trigonal intermetallic MoCoNi (#156)
functional: GGA-PBEsol
density of states within about 0.2 eV of the Fermi energy: 1.163 states/eV per atom
⟨v_F⟩: 2.990 10⁵ m/s
spin polarization near E_F: -5.19 %
largest atomic spin magnetic moment: 0.830 μB

K2NiF4-type C2S, (100) facet, 3.6 Å thick
functional: HSEsol
electron affinity χ: 1.1 eV

monoclinic TiCl₂ (titanium(II) chloride) (#12), two-dimensional crystal, 1-layer-thick film
functional: PBEsol+DMFT
largest screened d-shell local moment in the paramagnetic phase: 0.159 μB
maximum instantaneous local moment of a d shell: 1.556 μB

orthorhombic Cd₂HgTe₃ (cadmium mercury telluride) (#36)
functional: HSE
calculated energy band gap: 1.0 eV

Ge2S3Se (Cm), I substituting for Se, 1 in 6
functional: r²SCAN
remark: doubtful: it includes the strain energy of another functional's geometry
substitution energy: 0.9 eV

orthorhombic Y₃WO₇ (yttrium tungsten oxide) (#20), neutral Y_W, 44 atoms/cell
functional: r²SCAN
average outward displacement of the defect's nearest neighbors: 0.234 Å
largest displacement of a host atom: 0.423 Å

cubic intermetallic Sc₂IrCo (#225)
functional: PET-OMat-S (machine-learned potential)
formation enthalpy: -0.7 eV atom⁻¹

IrCo (Pnma), (010) surface, 8.4 Å film
functional: r²SCAN
surface energy σ: 2.2 J/m^2

Ga7Te10 (R32), Au substituting for Te (site 2 of 5), 1 in 20
functional: r²SCAN
lattice parameter a: 14.58 Å
unit-cell edge length c: 18.04 Å
avg. dopant–NN distance (2 neighbors): 2.449 Å
change in cell volume per atom: 0.409 %

Mn3Sn, (10-10) film, about 9 Å thick, with Pb for the outermost Sn
functional: GGA-PBEsol
remark: doubtful
mean nearest-neighbour distance: 2.420 Å
out-of-plane distance between the outermost atoms: 8.480 Å
nearest-neighbour separation between a substitutional atom and the host film: 2.787 Å

B2 PdCu (#221), Mg_Pd, 6.25% Mg doping
functional: HSE
density of states within about 0.4 eV of the Fermi energy: 0.217 states/eV per atom

Y2CuTe (Cmcm), (001) surface, 8.7 Å film
functional: HSE
remark: doubtful: it includes the strain energy of another functional's geometry
surface energy σ: 1.0 J/m^2

trigonal BaInVF₆ (barium indium vanadium fluoride) (#156), neutral Heᵢ, 27 atoms/cell
functional: GGA-PBEsol
net spin magnetisation per cell: 6 μB
largest atomic spin magnetic moment: 1.608 μB

monoclinic Y₃CoTe (yttrium cobalt telluride) (#11), (110) facet, 10.4 Å thick
functional: HSE
density of states within about 0.2 eV of the Fermi energy: 0.665 states/eV per atom

monoclinic La₃NPSb (#11), (010) facet, 12.9 Å thick
functional: HSE
ionization potential (IP): 3.2 eV

CoTeI, neutral V_I in a sheet, 36 atoms/cell
functional: r²SCAN
electron work function: 5.2 eV

vacancy-ordered double perovskite Cs2TeBr6 (Fm-3m), (111) surface, 18.8 Å film
functional: r²SCAN
ionization potential (IP): 6.1 eV

orthorhombic intermetallic SrCo₂Ga₅ (#71), neutral Co_Ga (8-fold site), 32 atoms/cell
functional: GGA-PBEsol
average outward displacement of the defect's nearest neighbors: -0.080 Å
largest displacement of a host atom: 0.201 Å

hexagonal Y₃MnAl₃Si₂ (yttrium manganese aluminum silicide) (#189), Sc_Y, 1 out of 9
functional: DFT-LDA
remark: not the ground state; doubtful: it includes the strain energy of another functional's geometry
substitution energy: 0.1 eV

tetragonal ordered Cd₀.₂Zn₀.₈O (#82), (100) facet, 3.7 Å thick
functional: HSE
electron affinity χ: 4.4 eV

orthorhombic Zr₃N₂ (zirconium nitride) (#71), (010) facet, 9.0 Å thick
functional: r²SCAN+SOC
density of states within about 0.2 eV of the Fermi energy: 0.362 states/eV per atom

tetragonal ordered Zr₀.₅Ti₀.₅PdCuIn (#115), Hf_Zr, 1 out of 4
functional: HSE
density of states within about 0.4 eV of the Fermi energy: 0.339 states/eV per atom

trigonal Sn₂GeSeTe₂ (#156)
functional: LDA (VWN)
calculated widest band gap in the vicinity of the Fermi level: 0.331 eV
calculated E_LUMO − E_HOMO: 0.331 eV

intermetallic Ag₄Cu, slab model of the (0001) surface, parent-cubic {111} orientation, thickness of about 11 Å, with replacement of the outermost silver by palladium
functional: GGA-PBEsol
electron work function: 5.4 eV

orthorhombic Sr₃VN₃ (strontium vanadium nitride) (#63)
functional: PBEsol+DMFT
largest screened d-shell local moment in the paramagnetic phase: 0.059 μB
maximum instantaneous local moment of a d shell: 1.529 μB

trigonal Rb₂KTaNb₂O₉ (#156)
functional: GGA-PBEsol
electron band mass: 0.65 m_e

orthorhombic CdSnHg₂Se₄ (cadmium tin mercury selenide) (#31), (110) facet, 11.4 Å thick
functional: HSE
mean nearest-neighbour distance: 2.641 Å
z_max − z_min of the slab's atomic positions: 10.83 Å
smallest interatomic separation: 2.565 Å

orthorhombic intermetallic CaAuIn₂ (#63)
functional: GGA-PBEsol
mean atomic volume: 23 Å³ per atom
lab value: volume = 23.29 Å³/atom (diffraction)

In3GaAs4 (Pmm2), neutral Ga interstitial, 32-atom cell
functional: DFT-LDA
calculated E_LUMO − E_HOMO: 0.000 eV

tetragonal Nb₃Ge₂ (niobium germanide) (#127)
functional: DFT-LDA
remark: doubtful: it includes the strain energy of another functional's geometry
formation enthalpy: -0.5 eV atom⁻¹

orthorhombic intermetallic RhCu₂Al₄ (#65), Fe_Cu, 1 out of 8
functional: HSE
remark: doubtful
net spin magnetisation per cell: 1.498 μB
largest atomic spin magnetic moment: 1.980 μB

tetragonal MnGe₂ (manganese germanide) (#140), Ga_Ge, 1 out of 16
functional: GGA-PBEsol
density of states within about 0.4 eV of the Fermi energy: 0.680 states/eV per atom
spin polarization near E_F: 5.57 %
net spin magnetisation per cell: 11.4 μB
largest atomic spin magnetic moment: 1.608 μB